Relaxed structures from a DFT study of InP (F-43m) with As on 6.25% of the P sites (1.2×10²¹ cm⁻³); periodic array of neutral dopants, at the undoped r2SCAN+rVV10 lattice

They can include metastable forms, forms that only their symmetry keeps from distorting, and reference structures, such as a clean host or a free molecule. Many lattices were held, and may come from another functional.

A doped cell (In16AsP15), relaxed in r2SCAN on the undoped crystal's lattice:
{"group": "I-43m", "cell": {"a": 11.771}, "sites": [["As", "2a", 0, 0, 0], ["In", "8c", 0.1279, 0.1279, 0.8721], ["In", "24g", 0.1244, 0.1244, 0.3749], ["P", "6b", 0, 0, 0.5], ["P", "24g", 0, 0.251, 0.251]]}
